Simulation summary

According to DFT-PBEsol, tetragonal Zr3GeO8 in No. 121 (uniaxial strain ε = +0.8% along [001]) has a mean atomic volume of 10.9 Å3/atom. When unstrained Zr3GeO8 (I-42m) is measured, the volume is 10.91 Å³/atom (diffraction).